When Ni2P2O7 (C2/m, no. 12) is calculated with PBEsol+DMFT, the calculated bandgap is 6.1 eV.
We ran r2SCAN0 on Sc5RbTe8 (C2/m, no. 12) and found that its calculated bandgap is 2.0 eV.
When Ru2V3 (C2/c, no. 15) (keeping the V3Co2 lattice) is calculated with HSE, the calculated bandgap is 0.0 eV.
We ran DD-RSH-CAM on C7H3ClN2O2 (P-1, no. 2) and found that its calculated bandgap is 5.8 eV.
We ran HSE on Ti3Sr2BaO9 (P-3m1, no. 164) (biaxially strained by +2.4% in the (0001) plane) and found that its calculated bandgap is 3.0 eV.
When InHg2NaS4 (Cm, no. 8) is calculated with HSE, the calculated bandgap is 1.4 eV.
When Cu5Ta (P-62m, no. 189) is calculated with HSE, the calculated bandgap is 0.0 eV.
When In2Ge2Te7 (Fd-3m, no. 227) is calculated with HSE, the calculated bandgap is 0.0 eV.
When Cs2NaTiCl6 (Fm-3m) (at 3 GPa) is calculated with PBEsol+DMFT, the calculated bandgap is 1.2 eV.
When monoclinic ZrO2 (P21/c) is calculated with HSE, the calculated bandgap is 5.3 eV. As measured, it has a band gap of 5.5 eV.
When MnB4 (Immm) (-2.4% biaxial strain in the (100) plane) is calculated with r²SCAN, the calculated bandgap is 0.0 eV.
When CuAu2Sb4 (R-3m, no. 166) is calculated with HISS, the calculated bandgap is 0.0 eV.
When PtSnTiSe6 (P312, no. 149) is calculated with HSE, the calculated bandgap is 0.9 eV.
We ran LC-ωPBE on InGa3SbAs3 (P1) and found that its calculated bandgap is 5.0 eV.
When Ni2PdHf3 (P4/mmm, no. 123) is calculated with LDA, the calculated bandgap is 0.0 eV.
When KNaThCl6 (Cm) is calculated with MGGAC, the calculated bandgap is 5.5 eV.
We ran HSE on NbMn2Te6 (C2/m) and found that its calculated bandgap is 0.0 eV.
When HgBeGe2P4 (Fmm2, no. 42) is calculated with HSE, the calculated bandgap is 0.9 eV.
We ran PBEsol+D3(BJ) on C4HClN2S2 (P21/c, no. 14) and found that its calculated bandgap is 1.6 eV.
When Ti2N2S (Cmc21, no. 36) (uniaxially strained by -2% along [001]) is calculated with GGA-PBEsol, the calculated bandgap is 1.3 eV.
When PtMoGe (Pnma, no. 62) is calculated with HSE, the calculated bandgap is 0.0 eV.
We ran HSE12s on ZrPt5Co2 (I4/mmm) (no spin) and found that its calculated bandgap is 0.0 eV.
When SrCu2O2 (I41/amd) is calculated with GW (G0W0 from r2SCAN), the calculated bandgap is 2.7 eV. When SrCu2O2 (I41/amd) is measured, the band gap is 3.3 eV.
When Sn3Ge3STe5 (Cm, no. 8) is calculated with HSE, the calculated bandgap is 0.4 eV.